First-principles data

1. C2K2MgO6 [R-3m]: hybrid DFT (HSE06) average volume per atom 12.3 Å3/atom
2. B4O11Sc2Sr2 [P-1]: DFT (r2SCAN) net magnetization 0.00 Bohr magnetons per atom
3. half-Heusler BiLiMg: PBEsol's harmonic phonons, and in part a learned potential's expansion of a structure that it relaxed and DFT didn't ΔEg(ZPR) -69 meV, Eg(300 K) − Eg(static) -153 meV, Eg temp. coefficient (near 300 K) -0.402 meV/K
4. ZrNI [P21/c]: hybrid DFT (HSE06) computed direct gap Eg^dir 2.48 eV
5. Al2Mo7O18V3 [P3]: r2SCAN+U maximum local magnetic moment 1.71 μB, spontaneous magnetization 0.04 T, min(E_non-FM) − EFM -207 meV per magnetic atom
6. AlH6O6V [P1]: r2SCAN+U+rVV10 (remark: the magnetic order is undecided) maximum local magnetic moment 1.55 μB, spontaneous magnetization 0.24 T, min(E_non-FM) − EFM 0.0 meV per magnetic atom
7. AlNb2V4Zn [P4/mmm]: DFT (r2SCAN) enthalpy of formation -0.17 eV per atom
8. ILaMgO6 [P312]: DFT (PBE) average volume per atom 13.9 Å3/atom
9. N3PSi [Pna21]: r2SCAN+rVV10 enthalpy of formation -0.86 eV per atom
10. calcite-type CO3Zn: hybrid DFT (HSE06) computed electronic band gap 5.83 eV
11. I4SiSr4 [C2/m]: HSE06 under pressure (with r2SCAN+rVV10's cells and pressures) volume deformation potential aV of the smallest direct HSE06 gap 3.43 eV
12. K2NiF4-type Ca2GeO4: hybrid DFT (HSE06) computed direct gap Eg^dir 5.70 eV
13. rock-salt CTi [Fm-3m]: DFT (PBE) computed electronic band gap 0.00 eV
14. Ir3Ta [P63/mmc]: DFT (PBE) average volume per atom 15.1 Å3/atom; vs expt.: Ir3Ta (Pm-3m): volume 14.67 Å³/atom (diffraction)
15. Cu5O10V2 [C2/m]: DFT (r2SCAN) density 3.30 g cm⁻³, formation energy with respect to competing phases 33 meV per atom, crystal binding energy relative to isolated atoms 4.82 eV per atom; vs expt.: Cu5O10V2 (stoiberite, P21/c): density 5 g/cm³ (synthetic, specific gravity)
16. kuramite Cu3S4Sn: DFT (r2SCAN) average volume per atom 19.2 Å3/atom